Simulation summary

HSE gives Y–Ga co-doped polar o-phase ZrO2 (Pca2_1) with Y on 3.12% and Ga on 3.12% of cation sites, compensated by vacancies on 1.56% of O sites (fully relaxed, single Zr30YGaO63 SQS) (remark: not checked against measurements) a cell length a of 5.263 Å, a unit-cell edge b of 5.064 Å and a c-axis lattice parameter of 5.094 Å.
r²SCAN+rVV10 gives wurtzite-type ZnO with magnesium substituted on 33.3% of the cation sites ((0001) growth plane, +3% biaxial strain, disorder represented by a single quasi-random Zn32Mg16O48 supercell) (remark: not checked against measurements) a cell length a of 3.336 Å and a c-axis lattice parameter of 4.951 Å.
GGA-PBEsol predicts that the anatase modification of TiO2 (0% biaxially strained (101) film, I41/amd structure, axes as in the parent anatase cell) (remark: not checked against measurements) has an a-axis length of 3.770 Å, a cell parameter along the b axis of 3.770 Å, a c-axis lattice constant of 9.553 Å and a formula unit volume V_fu of 33.94 Å³.
In experiments on GaP (F-43m), a = 5.447 Å (cubic, 77 K). r²SCAN predicts that zinc-blende GaP [F-43m] has a cell length a of 5.467 Å.
r²SCAN gives wurtzite AlN alloyed with Be and Ti at 25% and 25% of the cation sites, respectively (fully relaxed, single Al24Be12Ti12N48 SQS) (remark: not checked against measurements) a cell length a of 3.123 Å and a c-axis lattice parameter of 4.805 Å.
r²SCAN+rVV10 gives cation-codoped polar orthorhombic HfO2 containing In (12.5% of cation sites) and Ta (12.5% of cation sites) (fully relaxed, single Hf24In4Ta4O64 SQS) (remark: not checked against measurements) a cell length a of 5.234 Å, a unit-cell edge b of 5.008 Å and a c-axis lattice parameter of 5.047 Å.
r²SCAN+rVV10 gives NaCl-type ZnO with Mg substituting 25% of the cations (fully relaxed, single Zn36Mg12O48 SQS) (remark: not checked against measurements) a cell length a of 4.240 Å.
GGA-PBEsol gives Al0.67Sc0.33N:Mg,Hf (8.33 and 8.33 cat%, respectively), layered hexagonal structure with the layers fixed flat (fully relaxed, single Al24Sc16Hf4Mg4N48 SQS) (remark: not checked against measurements) a cell length a of 3.491 Å and a c-axis lattice parameter of 4.340 Å.
GGA-PBEsol gives Pca2₁ ZrO2 with 6.25% Ba on cation sites, compensated by vacancies on 3.12% of O sites ((111) growth plane, -2% biaxial strain, disorder represented by a single quasi-random Zr30Ba2O62 supercell) (remark: not checked against measurements) a cell length a of 5.263 Å, a unit-cell edge b of 5.017 Å and a c-axis lattice parameter of 5.103 Å.
r²SCAN predicts that wurtzite-type ZnO with calcium substituted on 16.7% of the cation sites (fully relaxed, single Zn40Ca8O48 SQS) (remark: not checked against measurements) has a cell length a of 3.327 Å and a c-axis lattice parameter of 5.237 Å.
As measured, ZrNi2Si2 (I4/mmm) has a = 3.75, c = 9.68 Å (diffraction). RPBE gives ZrNi2Si2 [I4/mmm, no. 139] a cell length a of 3.7946 Å and a c-axis lattice parameter of 9.8017 Å.
r²SCAN gives dimagnesium plumbide [Pnma, no. 62] (short axis b, intermediate axis a, long axis c) a cell length a of 7.629 Å, a unit-cell edge length b of 4.506 Å and a c-axis lattice parameter of 8.634 Å.
HSE gives wurtzite ZnO with Cd on 8.33% of the cation sites (stress-free, one quasi-random Zn44Cd4O48 cell) (remark: not checked against measurements) a cell length a of 3.280 Å and a c-axis lattice parameter of 5.259 Å.
Measurements on LaRhZn (Pnma) find a = 7.385, b = 4.065, c = 16.565 Å (single crystal, single-crystal X-ray diffraction, on the paper's own axes). r²SCAN gives LaRhZn [Pnma, no. 62] (short axis b, intermediate axis a, long axis c) a cell length a of 7.459 Å, a unit-cell edge length b of 4.025 Å and a c-axis lattice parameter of 16.471 Å.
r²SCAN+rVV10 predicts that wurtzite Zn0.67Mg0.33O:Ce with 4.17% cation-site substitution and 4.17% of cation sites vacant for charge compensation (fully relaxed, single Zn28Mg16Ce2O48 SQS) (remark: not checked against measurements) has a cell length a of 3.289 Å and a c-axis lattice parameter of 5.055 Å.
DFT-LDA gives wz-GaN (film orientation (0001), biaxial strain ε = +2%) (remark: not checked against measurements) a cell length a of 3.216 Å and a c-axis lattice parameter of 5.091 Å.